Simulation summary

Q: What does r2SCAN+rVV10 give for TlAuSe (No. 63)?
A: The mass per unit volume is 9.47 g/cc, the decomposition energy ΔEd (compound minus competing phases) is 48 meV atom⁻¹ and the cohesive energy Ec is 3.20 eV per atom.

Task: estimate the r2SCAN result for YV4Fe8 (No. 139).
Answer: cell volume per atom 13.6 Å³ per atom

Task: estimate the a Pourbaix diagram (r2SCAN, with tabulated energies of ions and oxides) result for Ca3Fe2Si3O12 garnet.
Answer: log10 solubility (mol/kg) at pH 13 and 1 V -5.0

Q: What does r2SCAN give for HfNi4Be4 (No. 137)?
A: The magnetic moment is 0.00 μB per atom.

Q: What does HSE06 give for PdSnF6 (No. 148)?
A: The theoretical smallest direct band-gap energy Eg,dir is 4.13 eV and the mass per unit volume is 4.53 g/cc.

Q: What does r2SCAN give for CsMgFeTe3 (No. 63)?
A: The cell volume per atom is 35.0 Å³ per atom.

Task: estimate the r2SCAN result for K2SrBe2F8 (No. 166).
Answer: magnetic moment 0.00 μB per atom

Experimentally, PbMoO4 (I41/a) has a density of 6.92 g/cm³ (293 K).
Q: What does r2SCANh give for scheelite-type PbMoO4?
A: The theoretical smallest direct band-gap energy Eg,dir is 3.87 eV, the mass per unit volume is 6.82 g/cc and the decomposition energy ΔEd (compound minus competing phases) is -86 meV atom⁻¹.

Q: What does r2SCAN give for Zr2Al (No. 187)?
A: The cell volume per atom is 21.6 Å³ per atom.

Task: estimate the r2SCAN result for MnPtF6 (No. 148).
Answer: magnetization μ_0M (r2SCAN) 0.00 T

Task: estimate the r2SCAN+rVV10 result for Sr3I2Cl4 (No. 164).
Answer: mass per unit volume 3.58 g/cc, decomposition energy ΔEd (compound minus competing phases) 37 meV atom⁻¹ and cohesive energy Ec 4.14 eV per atom

Q: What does r2SCAN give for KCa2Ta3O10 (No. 38)?
A: The mass per unit volume is 5.97 g/cc, the decomposition energy ΔEd (compound minus competing phases) is 54 meV atom⁻¹ and the cohesive energy Ec is 6.72 eV per atom.

Task: estimate the PBE result for Co9Cl (No. 129).
Answer: E_f -0.02 eV per atom

Q: What does r2SCAN give for KReCl6 (No. 84)?
A: The spin polarisation of the current along its most favourable direction is 0.0 %, the largest altermagnetic band splitting is 0.00 eV, the average altermagnetic spin splitting is 0.000 eV and the energy of the lowest non-altermagnetic order relative to the lowest altermagnetic order is -38.9 meV per magnetic atom.

Q: What does r2SCAN give for SrCaPb2O6 (No. 31)?
A: The magnetic moment is 0.00 μB per atom.

Task: estimate the r2SCAN result for LaAgGa (No. 44).
Answer: magnetic moment 0.00 μB per atom